DFT (LDA) predicts that chalcopyrite CuAlS₂ has a ΔEf of -0.94 eV per atom.

rev-vdW-DF2 predicts that ZrW₂ in Fd3̄m has a density of electronic states g(E) within roughly 0.2 eV on either side of the Fermi level of 0.467 states/eV per atom.

EAM (force field) predicts that TiWCuNi in F4̄3m has a V/N of 14.1 Å^3/atom.

HSE06@PBE predicts that zinc-blende AlP in F-43m (+2.4% uniaxial strain along [001], other dimensions held) has a computed minimum direct band gap of 3.891 eV. Experimentally, unstrained AlP (F-43m) has a smallest direct gap of 3.62 eV.

DFT-r2SCAN gives RbO₃Cl in R3m a V/N of 17.1 Å^3/atom. In the lab, RbO3Cl (R3m) shows a volume of 17.51 Å³/atom (diffraction).

PBE0@PBE gives GaBO₃ in R3̄c (constrained to the InBO₃ lattice) a computed minimum direct band gap of 4.372 eV.

HSE06@PBE predicts that perovskite KMgF₃ (at a pressure of 6 GPa) has a computed minimum direct band gap of 10.41 eV.

PET-OMat-S (machine-learned potential) gives antifluorite Na₂Te a V/N of 32.9 Å^3/atom. In the lab, it shows a volume of 32.42 Å³/atom (diffraction).

DFT (LDA) gives wurtzite CdSe in P6₃mc a hole effective mass (harmonic mean over directions) of 0.141 mₑ. In the lab, it shows a hole mass of 0.6 m_e.

DFT-r2SCAN gives VMo₂B₆ in R3̄m a density of electronic states g(E) within roughly 0.4 eV on either side of the Fermi level of 0.440 states/eV per atom.

DFT-PBEsol gives Ti₂CGe MAX phase in P6₃/mmc (under biaxial strain of +3% in the (0001) plane) a basal-plane ρe-ph at 300 K of 17.42 μΩ-cm, a phonon contribution to the c-axis resistivity at 300 K of 24.86 μΩ-cm, an electron-phonon mass enhancement parameter λ of 0.362 and an electronic mean free path at T = 300 K of 7.217 nm. In the lab, unstrained Ti2CGe (211 MAX phase, P63/mmc) shows a resistivity of 30 μΩ cm (300 K).

PET-OMat-S (machine-learned potential) gives B2 ScCu a ΔEf of -0.27 eV per atom.

DFT-PBEsol predicts that NaYS₂ in R3̄m has a B0 of 49 GPa.

DFT-r2SCAN gives HgZn₂Te₃ in I4̄m2 a hole effective mass (harmonic mean over directions) of 0.161 mₑ.

DFT-PBEsol gives rock-salt PbTe in Fm-3m a B0 of 45 GPa. In the lab, PbTe (Fm-3m) shows a bulk modulus of 40.9 GPa (cubic, 302 K).

DFT-PBEsol gives tetragonal CrB a computed energy band gap of 0.00 eV. When CrB (orthorhombic, Bf type, Cmcm) is measured, the band gap is 0 eV (metallic, no gap).

DFT-PBEsol gives TiWN₂ in P6̄m2 a V/N of 9.7 Å^3/atom.

CHGNet 0.3.0+D3(BJ) (machine-learned potential) predicts that PbMg2N2 in P-3m1 (remark: without LO-TO splitting) has a maximum zone-center phonon frequency (no LO-TO splitting) of 444 cm-1.

DFT-r2SCAN gives rock-salt ZrC an electron-phonon mass enhancement parameter λ of 0.192 and an electronic mean free path at T = 300 K of 21.07 nm.

DFT-PBEsol predicts that AgAl in P-3m1 (remark: without LO-TO splitting) has a maximum zone-center phonon frequency (no LO-TO splitting) of 332 cm-1.

DFT-r2SCAN gives VZrC₂ in P6̄m2 (constrained to the VTaC₂ lattice) a basal-plane ρe-ph at 300 K of 43.47 μΩ-cm, a phonon contribution to the c-axis resistivity at 300 K of 8.692 μΩ-cm, an electron-phonon mass enhancement parameter λ of 0.313 and an electronic mean free path at T = 300 K of 8.849 nm.

DFT-PBE predicts that c-BP has a computed minimum direct band gap of 3.395 eV. In experiments on BP (F-43m), the smallest direct gap is 4.25 eV (film, photo- and electroreflectance).

Tersoff (force field) predicts that zinc-blende Si₀.₅Ge₀.₅ (at a pressure of 0.5 GPa) has a V/N of 21.2 Å^3/atom.

DFT-PBEsol predicts that Pt2Si in I4/mmm (-1% biaxial strain in the (001) plane) has a density of electronic states g(E) within roughly 0.2 eV on either side of the Fermi level of 0.239 states/eV per atom, a mean magnitude of the group velocity on the Fermi surface of 11.00 10⁵ m/s, a Drude plasma energy ħω_p averaged over directions of 7.375 eV, an ωp (basal plane) of 6.158 eV, a ħω_p,c of 9.344 eV and a mean ρ0 × λ over crystal directions of 10.82 10⁻¹⁶ Ω m².